Calculated properties

rock salt GeS by rVV10 → volume 21 Å³/atom; vs measured: GeS (Pnma): volume 20.48 Å³/atom (diffraction)
InGa3O6 (space group Cm), at 6 GPa by PBE+D3(BJ) (remark: doubtful) → hole mass (harmonic mean over directions) 0.875 m_e
L12 ScIr3, at the lattice parameters of ScPt3 by r²SCAN → density of states within about 0.2 eV of the Fermi level 1.038 states/eV per atom, mean Fermi velocity 3.852 10⁵ m/s
dyscrasite (Ag3Sb) (space group Pmm2), uniaxially strained by +2% along [001] by optB88-vdW → volume 21 Å³/atom; vs measured: unstrained Ag3Sb (Pmm2): volume 18.93 Å³/atom (diffraction)
Fe2 Ge1 Ta3 (space group Fd-3m) by PBE → largest spin moment on one atom 0.560 μB
Ge3N4 (space group P31c), -0.5% biaxial strain in the (0001) plane by LDA → static dielectric constant 10; vs measured: Ge3N4 (phase not stated): static permittivity 6.5 (film)
Ag2 In1 O5 Ta1 (space group P4mm) by PW91 → calculated band gap 0.0 eV
Bi1 Br6 V1, sheet, ε_xx = +3%, other strain components zero, x ∥ shortest lattice vector by HSE06 → net magnetic moment 0.2 μB/atom
cubic perovskite RbMgF3 (space group Pm-3m) by PBE → volume 14 Å³/atom
3R-MoSSe (space group R3m), +1% uniaxial strain along [11-20] by PBE+D3(BJ) → energy relative to the unstrained cell 1.003 meV/atom, uniaxial stress, positive in tension 1.852 GPa
Hf1 O6 Pb2 Ti1 (space group P4mm), relaxed from the Cm phase by r²SCAN → energy relative to the P4mm structure 0.00 meV/atom
C6 Pb1 Si5 (space group P3m1) by PET-OMat-S (machine-learned potential) → shear modulus (Hill average) 134.3 GPa, Young's modulus (Hill average) 319.9 GPa, elastic constant C11 368.3 GPa, elastic constant C12 77.43 GPa, elastic constant C13 57.83 GPa, elastic constant C33 433.5 GPa
Al3 N4 Sc1 (space group P-43m), uniaxially strained by -0.8% along [110] by PET-MAD-S 1.6+D3(BJ) (machine-learned potential) → energy relative to the unstrained cell 0.601 meV/atom, uniaxial stress, positive in tension -2.102 GPa
Pb5 S3 Se2 (space group R-3m), (0001) in-plane biaxial strain of +1.5% by PBEsol → energy relative to the unstrained cell 2.864 meV/atom, mean in-plane stress, positive in tension 1.151 GPa
CuCdNiF6 (space group P-31c) by PBE+U → lattice constant a 5.291 Å, lattice constant c 9.702 Å
CdHgSeTe (space group R3m), +3% biaxial strain in the (0001) plane by Stillinger-Weber (force field) (remark: without LO-TO splitting) → highest zone-center phonon frequency 231 cm-1
Ge1 N8 Si2 Sn3 (space group Pm), (001) in-plane biaxial strain of -2% by PBE (remark: doubtful) → hole mass (harmonic mean over directions) 1.836 m_e
Co1 Fe2 Mn1 (space group P2/m), (001) in-plane biaxial strain of -2% by LDA → net magnetic moment 1.7 μB/atom
Al1 O3 Sc1 (space group Pm-3m) by PBE → volume 10 Å³/atom; vs measured: Al1 O3 Sc1 (Pnma): volume 9.30 Å³/atom (diffraction)
rutile-type WO2 by WC (remark: doubtful) → density of states within about 0.2 eV of the Fermi level 0.277 states/eV per atom
Al1 N2 Y1 (space group P3m1) by PBEsol → static dielectric constant 12
Bi2 S3, sheet by r²SCAN → mean distance to the nearest neighbour 2.781 Å, height between the outermost atoms 6.608 Å, lattice constant a 4.028 Å, mean distance from the S site to its first shell of neighbours 2.858 Å
Al1 Mg1 Y1 (space group P-62m) by PET-OMat-S (machine-learned potential) → volume 23 Å³/atom
Cu8 Ni1 Sb3 (space group I-4m2) by PBEsol → volume 14 Å³/atom
Pb3 Sn1 Te4 (space group Cmmm) by PBE0 → calculated smallest direct gap 1.263 eV
Al2 In1 N3 (space group Cmc21), (001) in-plane biaxial strain of +1.5% by PBE → lattice constant a 9.981 Å, lattice constant b 5.740 Å, lattice constant c 5.202 Å, density 4.698 g/cm³, mean distance to the nearest neighbour 1.967 Å, shortest distance from N to its first shell of neighbours 1.919 Å
B2 Si1 Ti3 (space group P63/mmc) by PET-MAD-S 1.6 (machine-learned potential) → volume 13 Å³/atom
Ag4 Ni1 Pd1 Sn2 (space group Pm), (001) in-plane biaxial strain of +3%, no out-of-plane cell relaxation by PBEsol → mean distance to the nearest neighbour 2.839 Å, shortest distance from Sn to its first shell of neighbours 2.795 Å, longest distance from Sn to its first shell of neighbours 3.043 Å
Co4 Fe3 Pd4 Pt1 (space group Pmm2), at the lattice parameters of Fe3Co4PtNi4 by PBEsol → mean distance to the nearest neighbour 2.473 Å, mean distance from the Pd site to its 12 nearest neighbours 2.508 Å
Nb1 Pt1 S4 (space group P2/m), under an applied pressure of 2 GPa by r2SCAN+rVV10 → density of states within about 0.2 eV of the Fermi level 0.602 states/eV per atom
Al1 Sn1 Ti2 (space group P63/mmc) by PET-OMat-S (machine-learned potential) → formation energy -0.2 eV/atom
Co2 Ga5 Ru3 (space group R-3m), (0001) in-plane biaxial strain of +1.5% by PBE → lattice constant a 4.262 Å, lattice constant c 25.58 Å, density 9.528 g/cm³, mean distance to the nearest neighbour 2.504 Å, shortest distance from Co to its first shell of neighbours 2.458 Å, longest distance from Co to its first shell of neighbours 2.975 Å